First-principles data

## Ti2V4O9 (P-3c1, #165)
r²SCAN+rVV10 results
cell volume per atom: 10.1 A^3/atom

## monoclinic NbTe2 (C2/m)
DFT-r2SCAN results
cell volume per atom: 27.7 A^3/atom
experiment: volume = 26.20 Å³/atom (diffraction)

## PbBi16O19(SO3)7 (P1, #1)
DFT-HSE06 results
cell volume per atom: 15.5 A^3/atom

## Ca2ScO3 (Immm, #71)
r²SCAN+rVV10 results
cell volume per atom: 12.5 A^3/atom

## Ca3PbTi8F40 (Cm, #8)
PBE0 results
cell volume per atom: 16.2 A^3/atom

## Ag2Zn(CO3)2 (R-3, #148)
r²SCAN+rVV10 results
cell volume per atom: 10.9 A^3/atom

## CsCl-type NdZn
DFT-r2SCAN results
cell volume per atom: 24.7 A^3/atom
experiment: volume = 24.45 Å³/atom (diffraction)

## Ti2Mn (I4/mmm)
DFT-r2SCAN results
cell volume per atom: 14.7 A^3/atom

## Co3Al2B2 (Cmmm, #65)
DFT-PBEsol results
cell volume per atom: 9.6 A^3/atom

## CaY16Zn7S32 (P-43m)
r²SCANh results
cell volume per atom: 24.0 A^3/atom

## sulvanite Cu3NbSe4 (P-43m, #215)
DFT-r2SCAN results
cell volume per atom: 22.7 A^3/atom

## Fe8Zn (I4/mmm)
DFT-r2SCAN results
cell volume per atom: 11.9 A^3/atom

## Ba2LaO3 (Immm)
DFT-r2SCAN results
cell volume per atom: 19.6 A^3/atom

## Al32N (P-43m), no spin
DFT-r2SCAN results
cell volume per atom: 15.8 A^3/atom

## Zn7Be8NiS16 (P1, #1)
DFT-r2SCAN results
cell volume per atom: 16.9 A^3/atom

## scheelite-type NaGdW2O8 (I-4, #82)
r²SCAN+U+rVV10 results
cell volume per atom: 12.7 A^3/atom

## Pb11CuSn4Te16 (P1, #1)
HSEsol results
cell volume per atom: 32.5 A^3/atom

## Sr4Ta2O9 (P-3c1)
DFT-HSE06 results
cell volume per atom: 15.3 A^3/atom

## SrAl2O4 (Pnma, #62)
DFT-HSE06 results
cell volume per atom: 10.1 A^3/atom
experiment: SrAl2O4 (P21): volume = 13.71 Å³/atom (diffraction)

## SrAg2Se2 (P-3m1, #164)
DFT-r2SCAN results
cell volume per atom: 24.8 A^3/atom

## AcMg4Pd2 (P42/mnm, #136)
DFT-r2SCAN results
cell volume per atom: 22.0 A^3/atom

## Rb2SbBr5 (I4mm, #107)
r²SCAN+rVV10 results
cell volume per atom: 36.3 A^3/atom

## MnFeGaO4 (Imma, #74)
r²SCAN+U results
cell volume per atom: 10.9 A^3/atom

## Na2WO4 (Fd-3m, #227)
r²SCAN0 results
cell volume per atom: 13.2 A^3/atom
experiment: volume = 13.59 Å³/atom (298 K, diffraction)